Within DFT (PBEsol), Sr2Hf3S8 (space group C2/m) is found to have a calculated max. energy gap near EF of 1.550 eV and a calculated HOMO-LUMO gap of 1.550 eV. Si substituting for Bi in tetradymite-type Bi2Te2Se (space group R-3m) (1 in 14) was studied in r2SCAN+D3(BJ), where its calculated max. energy gap near EF equals 0.367 eV and its calculated HOMO-LUMO gap equals 0.000 eV. When undoped Bi2Te2Se (tetradymite, rhombohedral, R-3m) is measured, the band gap is 0.26 eV (powder, 300 K, diffuse reflectance FT-IR). The Sr(i)⁰ defect in SrLaPSe (space group #160) (28 atoms per supercell) was studied in hybrid DFT (HSE06), where its calculated max. energy gap near EF equals 1.468 eV and its calculated HOMO-LUMO gap equals 0.000 eV. Within DD-RSH-CAM, the S(O) defect (next to 2 Al and 1 V) in AlVO4 (aluminum vanadate) (space group #30) (1 of 16 replaced) is found to have a calculated max. energy gap near EF of 3.405 eV and a calculated HOMO-LUMO gap of 3.405 eV.